DFT results

* SrCr2O7 (space group P42/nmc): hybrid DFT (HSE06) calculated band gap 3.92 eV
* Cs3As2Cl9 (space group P-3m1): r2SCAN+rVV10 calculated band gap 2.64 eV
* α-O₃W (space group #129): hybrid DFT (HSE06) calculated band gap 1.74 eV; vs expt.: O3W (phase not stated): band gap = 2.7 eV (indirect, approximate)
* rhombohedral Ba₂Fe₆O₁₁ (space group #146): r2SCAN+U calculated band gap 2.38 eV
* monoclinic CuGe₂H₄Mn₂O₁₀ (space group #14): hybrid DFT (HSE06) calculated band gap 3.18 eV
* tetragonal ordered LiSr₀.₅Ca₀.₅H₃ (space group #123): DD-RSH-CAM with spin-orbit coupling calculated band gap 3.23 eV
* tetragonal Li₂S₅Si₂ (space group #82): TASK calculated band gap 4.85 eV
* Li2CdSiS4 (space group Pna21): HSEsol calculated band gap 4.13 eV; vs expt.: Li2CdSiS4 (Pmn21): band gap = 3.76 eV
* Mg3NiO4 (space group P4/mmm): r2SCAN+U calculated band gap 3.93 eV
* TbNi2Si2 (space group I4/mmm): DFT (PBE) (remark: 4f levels left out) calculated band gap 0.00 eV
* tetragonal Ga₂ZnZr₅ (space group #140): DFT (r2SCAN) calculated band gap 0.00 eV
* Rb2SbF5 (space group Cmcm): DFT (PBE) calculated band gap 4.71 eV
* Ti3NH4 (space group R-3m): DFT (r2SCAN) calculated band gap 0.00 eV
* Cs2ThI3Cl3 (space group Pmn21): hybrid DFT (HSE06) calculated band gap 4.70 eV
* orthorhombic AuPb₄Rb₃ (space group #59): hybrid DFT (HSE06) calculated band gap 0.61 eV
* monoclinic MnNi₃Si₄Sm₄ (space group #6): DFT-LDA (remark: 4f levels left out) calculated band gap 0.00 eV
* rhombohedral As₂Au₃KTl₂ (space group #166): r2SCAN+rVV10 calculated band gap 0.58 eV
* tetragonal NiSb₃Zr₂ (space group #115), spin-unpolarized: DFT (r2SCAN) calculated band gap 0.00 eV
* orthorhombic AgCsS (space group #63): r2SCAN+rVV10 calculated band gap 2.31 eV
* rhombohedral Al₃MgN₅Ti (space group #160): hybrid DFT (HSE06) calculated band gap 2.18 eV
* trigonal Au₂Cs₂Sb (space group #164): hybrid DFT (HSE06) calculated band gap 1.93 eV
* tetragonal CrLiSe (space group #129): hybrid DFT (HSE06) calculated band gap 0.89 eV
* Sc4N2S3 (space group C2/m): hybrid DFT (HSE06) calculated band gap 2.43 eV
* Li2Hg3S4 (space group Cm): hybrid DFT (HSE06) calculated band gap 1.84 eV